Computed values

formula & space group & case & theory & remark & result & experimental value \\
\hline
2H-tungsten ditelluride & No. 194 & free-standing 2D crystal, 1 ML & HSE06@PBE & - & E$_{vac}$ − E$_{CBM}$ 3.14 eV & - \\
ordered TaAs$_{1.5}$P$_{0.5}$ & No. 8 & (010) facet, 6.7 Å thick film & PBEsol & - & average nearest-neighbor distance ⟨d$_{NN}$⟩ 2.504 Å; geometric slab thickness excluding atomic radii 5.222 Å; min. internuclear distance 2.422 Å & - \\
Pd1 Sb1 Sc1 & No. 44 & Au$_{Pd}$, +0.75% biaxial strain in the (110) plane (indexed on the ordered cell), 1 in 8 & PBEsol & - & lattice parameter a 4.448 Å; b-axis lattice constant 4.482 Å; lattice parameter c 6.339 Å; ⟨d$_{NN}$⟩ (dopant site, 8-fold coordination) 2.791 Å; relative change in volume per atom 0.537 % & - \\
Hg4ZnS5 & R3m & (11-20) surface, 8.3 Å film & LDA & - & ionization energy 5.84 eV & - \\
CdCl2-type magnesium chloride & - & free-standing 2D crystal, N = 3 layers & LDA & - & E$_{vac}$ − E$_{CBM}$ 2.75 eV & - \\
c-boron arsenide & - & - & PBE0@PBE & - & computed bandgap energy 2.49 eV & band gap = 1.82 eV (cubic (zinc blende), single crystal, 300 K, UV-visible absorption) \\
Pt1 S2 Se2 Sn1 & No. 156 & Al$_{Sn}$, 1 of 4 replaced & PET-OMat-S+D3(BJ) (machine-learned potential) & - & substitution energy E$_{sub}$ -1.09 eV & - \\
BiNbO$_4$ (bismuth niobate) & No. 31 & - & TPSS & - & m$_e$* 1.05 mₑ & - \\
As2 Fe2 K1 & No. 139 & - & PET-OMat-S (machine-learned potential) & - & atomic volume 20.0 A^3/atom & - \\
O1 Rb1 & No. 71 & (100) facet, 6.2 Å thick film & TPSS & - & E$_{vac}$ − E$_{CBM}$ 1.07 eV & - \\
TaW2Mo2N5 & P-6m2 & - & PBEsol & - & density of states within about 0.4 eV of the Fermi energy 0.493 states/eV per atom & - \\
C1 Ge1 Si2 & No. 156 & neutral V$_{Ge}$, 36 atoms per supercell, pure elements as reference & PET-MAD-S 1.6 (machine-learned potential) & - & E$_{form}$ -0.46 eV & - \\
4H-germanium & No. 194 & (0001) facet, 6.7 Å slab, dangling bonds saturated with H & HSEsol & - & E$_{vac}$ − E$_{CBM}$ 3.81 eV & - \\
ordered Ga$_{0.5}$Al$_{0.5}$N & No. 26 & (010) facet, 5.4 Å thick film & PBEsol & - & average nearest-neighbor distance ⟨d$_{NN}$⟩ 1.834 Å; geometric slab thickness excluding atomic radii 3.506 Å; min. internuclear distance 1.818 Å & - \\
O4 Ti1 V1 & No. 119 & - & MS2 & - & magnetic moment per atom 0.17 Bohr magnetons per atom & - \\
Co1 Fe1 & No. 65 & (010) facet, 8.1 Å thick film & PBE & - & magnetic moment per atom 2.28 Bohr magnetons per atom & - \\
Al3 Co1 Ni2 & No. 164 & - & LDA & - & density of states within about 0.2 eV of the Fermi energy 0.646 states/eV per atom & - \\
fluorite-type platinum dialuminide & - & (110) facet, 8.3 Å thick film & PBEsol & - & vacuum work function 4.54 eV & - \\
SiSn & Pmma & (001) surface, 12.1 Å film, hydrogen-capped & PBE & doubtful: it includes the strain energy of another functional's geometry & γ (relative to bulk and molecular H$_2$) 0.706 J/m^2 & - \\
NaCl-type cadmium selenide & - & (110) facet, 4.0 Å thick film & LDA & - & ionization energy 5.27 eV & CdSe (phase not stated): ionisation energy = 6.62 eV (single crystal, (110) face, 1x1 surface) \\
ordered InAs$_{0.5}$Sb$_{0.5}$ & No. 115 & - & PBEsol & - & atomic volume 31.1 A^3/atom & - \\
SnPtSe4 & P-3m1 & I substituting for Se (next to 3 Sn), 1 in 16 & PBE+D3(BJ) & - & density of states within about 0.4 eV of the Fermi energy 0.264 states/eV per atom & - \\
ordered Ga$_{0.5}$Al$_{0.5}$As & No. 156 & neutral As$_{Ga}$ (site 1 of 3), 48 atoms per supercell & PBEsol & doubtful & total spin magnetic moment of the cell 0.191 μ_B; maximum spin magnetic moment on a single atom 0.020 μ_B & - \\
ordered W$_{0.25}$Mo$_{0.75}$O$_3$ & No. 38 & free-standing 2D crystal, 1 ML & LDA & doubtful & vacuum work function 8.16 eV & - \\